Computed values

Task: estimate the r2SCAN+D3(BJ) result for C20H12Cl2N4O4 [Cc].
Answer: volume 10.4 Å³/atom

Task: estimate the LDA result for ordered Ga0.5Al0.5As [P-4m2].
Answer: volume 22.3 Å³/atom

Q: What does PBEsol give for Sn3P4 [P-43m]?
A: The volume is 24.2 Å³/atom.

Task: estimate the r2SCAN+SOC result for ZnRhSi2 [P4/nmm].
Answer: volume 14.5 Å³/atom

Task: estimate the MS-B86bl result for Cd2WMoN4 [P-6m2].
Answer: volume 11.6 Å³/atom

Q: What does PET-OMAD-S (machine-learned potential) give for BaAu2HfSe4 [I222]?
A: The volume is 27.3 Å³/atom.

Q: What does LDA give for TaV2Ge2 [P4/mbm]?
A: The volume is 14.2 Å³/atom.

Q: What does r²SCAN give for Hf6NiBi2 [P-62m]?
A: The volume is 21.3 Å³/atom.

Task: estimate the MACE-MPA-0 (machine-learned potential) result for VCo4Si5 [P3m1].
Answer: volume 13.1 Å³/atom

Q: What does r²SCAN give for Lu2CuO4 [I4/mmm]?
A: The volume is 11.7 Å³/atom.

Q: What does r²SCAN give for hexagonal diamond silicon [P63/mmc]?
A: The volume is 20.2 Å³/atom.
Experimentally, Si (Fd-3m) has a volume of 20.02 Å³/atom (298 K, diffraction).

Q: What does mBEEF give for CsNa2SbSe4 [I-42m] (+1.6% uniaxial strain along [100])?
A: The volume is 35.1 Å³/atom.

Q: What does PET-MAD-S 1.6+D3(BJ) (machine-learned potential) give for Ga3Se2S [P3m1] (at 2 GPa)?
A: The volume is 22.1 Å³/atom.

Q: What does SevenNet-l3i5+D3(BJ) (machine-learned potential) give for Xe (xenon) [Fm-3m]?
A: The volume is 62.4 Å³/atom.

Q: What does r²SCAN give for Cu5Zn4In [P4/mmm] (+0.8% uniaxial strain along [110])?
A: The volume is 13.3 Å³/atom.

Task: estimate the SevenNet-0 (machine-learned potential) result for MnNi5Ag6 [Immm].
Answer: volume 14.5 Å³/atom

Q: What does LAK give for Ti4InSn [P-6m2]?
A: The volume is 19.0 Å³/atom.

Q: What does r²SCAN give for TiRu2RhAl2 [P4mm]?
A: The volume is 13.7 Å³/atom.

Task: estimate the r²SCAN result for PtNi2Ge4 [R-3m] (+2.4% biaxial strain in the (0001) plane).
Answer: volume 15.8 Å³/atom

Task: estimate the r²SCAN result for rock-salt LaN [Fm-3m].
Answer: volume 18.7 Å³/atom
Experiment gives LaN (Fm-3m) a volume of 18.30 Å³/atom (diffraction).

Task: estimate the r²SCAN result for V2CuGa [Ama2].
Answer: volume 13.3 Å³/atom

Task: estimate the r2SCAN+D3(BJ)-ATM result for YbPd2Pt [P4/mmm] (+0.8% biaxial strain in the (001) plane).
Answer: volume 16.9 Å³/atom

Q: What does HSE06+D3 give for α-krypton difluoride (at 1 GPa)?
A: The volume is 18.4 Å³/atom.

Task: estimate the PBEsol result for NbPd9Au2 [I4/mmm].
Answer: volume 15.1 Å³/atom

Q: What does PET-OMAD-S (machine-learned potential) give for ZrCo2Sb2 [P-3m1] (at 3 GPa)?
A: The volume is 17.5 Å³/atom.

Task: estimate the CHGNet 0.3.0 (machine-learned potential) result for Cs2NaNF6 [Fm-3m] (at 3 GPa).
Answer: volume 14.7 Å³/atom

Task: estimate the PBEsol result for MgGaSiN3 [Cc].
Answer: volume 10.9 Å³/atom

Task: estimate the PET-OMat-S (machine-learned potential) result for Nb3Ni2Si3Ge [Cm].
Answer: volume 14.5 Å³/atom

Q: What does PBEsol give for CsKLaBiTe4 [P2/m]?
A: The volume is 39.3 Å³/atom.

Q: What does r²SCAN give for CuSi [P63/mmc]?
A: The volume is 16.8 Å³/atom.

Q: What does r²SCAN give for ScRhGa [Pnma]?
A: The volume is 16.9 Å³/atom.

Task: estimate the HSE06+D3 result for AlPSiS [P3m1].
Answer: volume 21.5 Å³/atom